{"formula": "hafnium zirconium bismuth phosphide (Hf3ZrBi2P2)", "sg": "P3m1, trigonal", "xc": "hybrid DFT (HSE06)", "volume per atom [Å^3/atom]": 21.3}
{"formula": "ZnO (zinc monoxide)", "sg": "I4/m, tetragonal", "xc": "SevenNet-l3i5 (machine-learned potential)", "volume per atom [Å^3/atom]": 14.7, "expt.": "ZnO (P63mc): volume = 11.90 Å³/atom (293 K, diffraction)"}
{"formula": "In3AlN3Sb", "sg": "R3m", "xc": "DFT (r2SCAN)", "volume per atom [Å^3/atom]": 18.2}
{"formula": "cesium sodium gallium hydride (Cs2NaGaH6)", "sg": "Fm-3m, cubic", "xc": "r2SCAN+D3(BJ)", "volume per atom [Å^3/atom]": 15.4}
{"formula": "Y-Zn-Al compound Y2Zn3Al", "sg": "Cm, monoclinic", "xc": "DFT (r2SCAN)", "volume per atom [Å^3/atom]": 20.0}
{"formula": "Nb-Ru compound Nb5Ru", "sg": "P4/mmm, tetragonal", "case": "-0.8% uniaxial deformation along [100]", "xc": "rVV10", "volume per atom [Å^3/atom]": 17.7}
{"formula": "rutile vanadium(IV) oxide", "sg": "P42/mnm, tetragonal", "xc": "BEEF-vdW", "volume per atom [Å^3/atom]": 10.1, "expt.": "volume = 9.77 Å³/atom (diffraction)"}
{"formula": "K1 Se1 Te1 Y1", "sg": "R3m, rhombohedral", "xc": "DFT-PBEsol", "volume per atom [Å^3/atom]": 31.0}
{"formula": "Cu4 Ge1 Mg2 S8 Si1", "sg": "Pm, monoclinic", "xc": "HISS", "volume per atom [Å^3/atom]": 19.1}
{"formula": "Nb-Mo-Pd compound Nb2MoPd", "sg": "P4/mmm, tetragonal", "xc": "vdW-DF3-opt1", "volume per atom [Å^3/atom]": 16.4}
{"formula": "2H-WS2", "sg": "P63/mmc", "case": "+3% uniaxial strain along [11-20]", "xc": "PET-OMAD-S+D3(BJ) (machine-learned potential)", "volume per atom [Å^3/atom]": 16.8, "expt.": "unstrained WS2 (P63/mmc): volume = 17.68 Å³/atom (diffraction)"}
{"formula": "Mo-Cu compound MoCu", "sg": "Pmma, orthorhombic", "xc": "HSE12s", "volume per atom [Å^3/atom]": 13.7}
{"formula": "Sc2ZrN", "sg": "Immm", "xc": "PET-OMAD-S (machine-learned potential)", "volume per atom [Å^3/atom]": 17.6}
{"formula": "cinnabar cadmium(II) telluride", "case": "(10-10) biaxial strain, ε = +2.4%", "xc": "PET-MAD-S 1.6 (machine-learned potential)", "volume per atom [Å^3/atom]": 32.1, "expt.": "unstrained CdTe (F-43m): volume = 34.01 Å³/atom (diffraction)"}
{"formula": "As1 Cd1 I1 Sr1", "sg": "R-3m, rhombohedral", "xc": "rVV10", "volume per atom [Å^3/atom]": 33.1}
{"formula": "tungsten vanadium oxide (WVO4)", "sg": "Imm2, orthorhombic", "xc": "DFT-PBEsol", "volume per atom [Å^3/atom]": 17.2}
{"formula": "magnesium cadmium zinc oxide (Mg2CdZnO4)", "sg": "Pmmm, orthorhombic", "xc": "r2SCAN+rVV10", "volume per atom [Å^3/atom]": 10.4}
{"formula": "FeRh2In", "sg": "P4/mmm", "case": "-4.5% uniaxial strain along [100]", "xc": "N12", "volume per atom [Å^3/atom]": 14.6}
{"formula": "GaBP2", "sg": "Cm", "xc": "DFT-PBEsol", "volume per atom [Å^3/atom]": 15.3}
{"formula": "SnSSe", "sg": "I212121", "xc": "DFT (r2SCAN)", "volume per atom [Å^3/atom]": 30.8}
{"formula": "zinc-blende indium monophosphide", "sg": "F-43m, cubic", "xc": "CHGNet 0.3.0 (machine-learned potential)", "volume per atom [Å^3/atom]": 26.4, "expt.": "volume = 25.03 Å³/atom (diffraction)"}
{"formula": "Ge2 Si1 Sn1", "sg": "Pmm2, orthorhombic", "xc": "DFT (LDA)", "volume per atom [Å^3/atom]": 24.2}
{"formula": "lead cadmium tin antimonide (PbCdSn2Sb4)", "sg": "I-4, tetragonal", "case": "(001) biaxial strain, ε = +1.6%", "xc": "DFT-PBEsol", "volume per atom [Å^3/atom]": 37.3}
{"formula": "Ga1 Sb1 Si1", "sg": "P-3m1, trigonal", "xc": "DFT (r2SCAN)", "volume per atom [Å^3/atom]": 25.8}
{"formula": "half-Heusler MgNiSb", "xc": "MACE-MPA-0 (machine-learned potential)", "volume per atom [Å^3/atom]": 19.0}
{"formula": "AgCuZnSiSe4", "sg": "I-4", "case": "+1% biaxial strain in the (100) plane", "xc": "PET-MAD-S 1.6 (machine-learned potential)", "volume per atom [Å^3/atom]": 22.8}
{"formula": "B2 Cd1 O6 Si1", "sg": "R-3, rhombohedral", "xc": "r2SCAN+rVV10", "volume per atom [Å^3/atom]": 9.0}
{"formula": "BaZrO3 (barium zirconium oxide)", "sg": "I4/mcm, tetragonal", "xc": "MACE-MPA-0 (machine-learned potential)", "volume per atom [Å^3/atom]": 15.4, "expt.": "BaZrO3 (Pm-3m): volume = 14.73 Å³/atom (diffraction)"}
{"formula": "MoP2 (molybdenum diphosphide)", "sg": "Cmc21, orthorhombic", "xc": "DFT (r2SCAN)", "volume per atom [Å^3/atom]": 14.8}
{"formula": "Pt-Pd compound Pt8Pd", "sg": "I4/mmm, tetragonal", "xc": "DFT-PBEsol", "volume per atom [Å^3/atom]": 15.0}
{"formula": "cesium rubidium rhenium oxide (CsRb2ReO4)", "sg": "I-4, tetragonal", "case": "(001) biaxial strain, ε = +0.8%", "xc": "OFR2", "volume per atom [Å^3/atom]": 21.5}
{"formula": "I1 La1 O4 Y2", "sg": "P4/mmm, tetragonal", "xc": "hybrid DFT (HSE06)", "volume per atom [Å^3/atom]": 19.2}